Benchmark for Rb2Gd4Cu4S9 (C2/m)

### Band gap
| source | value | notes |
|---|---|---|
| measured | 1.94 eV | optical gap, at an unstated temperature, by diffuse reflectance |
| r²SCAN | 1.07 eV | calculated |
| HSE | 1.77 eV | calculated |

### Volume
| source | value | notes |
|---|---|---|
| measured | 22.10 Å³/atom | diffraction |
| r²SCAN | 22.16 Å³/atom | calculated |